Simulation summary

crystal; space group; case; method; remark; result; expt.
Sb₃Al₂N₃P₂; No. 8; -; HSE06; -; calculated smallest direct gap 0.884 eV; -
Ni-Pd-Fe compound NiPd₂Fe; No. 123; -; HSE06; -; calculated band gap 0.0 eV; -
Sc-Au-Ga compound Sc₂AuGa₃; No. 156; -; OFR2; -; density of states within about 0.2 eV of the Fermi level 0.246 states/eV per atom; -
ruthenium iron phosphide (RuFeP₂); No. 11; +0.5% (001) biaxial strain; r²SCAN; -; "density of states within about 0.2 eV of the Fermi level 0.331 states/eV per atom; spin polarisation near the Fermi level -17.80 %; largest spin moment on one atom 0.605 μB"; -
BaAg₂GeSe₃S; No. 8; +1.5% (010) biaxial strain; PET-MAD-S 1.6 (machine-learned potential); -; volume 27 Å³/atom; -
lanthanum bismuth telluride (La₄Bi₃Te); No. 13; -; r²SCAN; -; calculated band gap 0.0 eV; -
strontium magnesium tin antimonide (Sr₄Mg₄SnSb₃); No. 6; -; PET-OMAD-S (machine-learned potential); -; bulk modulus 35 GPa; -
Nb-Mn-Ru compound Nb₅Mn₄Ru; No. 123; +1% (001) biaxial strain; r²SCAN; doubtful: the average over energy may be far from the value at the Fermi level itself, and can even change the other way; density of states within about 0.2 eV of the Fermi level 0.413 states/eV per atom; -
Fe-Co-Ag-Ga compound FeCo₄AgGa₂; No. 123; -; r²SCAN; -; "density of states within about 0.2 eV of the Fermi level 0.552 states/eV per atom; spin polarisation near the Fermi level -39.76 %; largest spin moment on one atom 2.893 μB"; -
tin titanium oxide (SnTiO₃); No. 167; -; PBEsol; doubtful; mean electron effective mass 0.75 m_e; -
SiO2; P-3m1; -; HSE06+D3(BJ); -; "calculated smallest direct gap 8.648 eV; median energy of the optical transitions 16.59 eV"; SiO2 (P42/mnm): optical gap = 8.75 eV (single crystal, 290 K, optical absorption threshold)
Pd-Ni compound PdNi₇; No. 187; -; EAM (force field); without LO-TO splitting; highest zone-center phonon frequency 295 cm-1; -
Fe-Co-Pt-Ni compound Fe₅Co₅PtNi; No. 44; +1% (001) biaxial strain; GAM; -; "density of states within about 0.4 eV of the Fermi level 0.696 states/eV per atom; spin polarisation near the Fermi level -63.21 %; largest spin moment on one atom 3.075 μB"; -
strontium tantalum hydride (SrTaH₇); No. 11; -; r²SCAN; doubtful; hole mass (harmonic mean over directions) 1.336 m_e; -
strontium lead telluride (SrPb₂Te₃); No. 164; at the lattice parameters of SrSn₂Te₃; PET-OMat-S (machine-learned potential); -; "shear modulus (Hill average) 20.89 GPa; Young's modulus (Hill average) 53.77 GPa; elastic constant C11 68.84 GPa; elastic constant C12 22.69 GPa; elastic constant C13 34.79 GPa; elastic constant C33 56.72 GPa"; -
Ti-Co-Ni compound Ti₄Co₃Ni; No. 38; -; PBEsol; -; volume 13 Å³/atom; -
SrCaZrVO₆; No. 216; -; vdW-DF-C09; doubtful: it includes the strain energy of another functional's geometry; formation energy -3.3 eV/atom; -
ordered W₀.₅Mo₀.₅S₃; No. 156; -; PET-OMAD-S (machine-learned potential); -; lowest optical phonon at the zone centre (negative if imaginary) -73.50 cm⁻¹; -
Co-Ni-Cu-Al compound CoNi₂Cu₂Al₅; No. 99; -; HSE06; -; bulk modulus 144 GPa; -
MgZnSe2; P3m1; -; r²SCAN; -; "lattice constant a 4.097 Å; lattice constant c 20.16 Å; density 4.209 g/cm³; mean distance to the nearest neighbour 2.489 Å; shortest distance from Mg to its first shell of neighbours 2.530 Å; longest distance from Mg to its first shell of neighbours 2.576 Å"; -
scandium indium aluminum nitride (Sc₄InAl₂N₇); No. 166; -; PBEsol; -; hole mass (harmonic mean over directions) 0.606 m_e; -
C₇H₃IN₄; No. 4; 4.5 GPa; PET-OMAD-S+D3(BJ) (machine-learned potential); -; lowest optical phonon at the zone centre (negative if imaginary) -132.4 cm⁻¹; -
ordered Ba₂.₅Sr₀.₅LaSn₄; No. 139; -; HSE12; -; volume 36 Å³/atom; -
Ti-Ta compound Ti₂Ta₅; No. 166; uniaxial strain ∥ [11-20]: +2%, transverse dimensions constant; PBEsol; -; calculated band gap 0.0 eV; -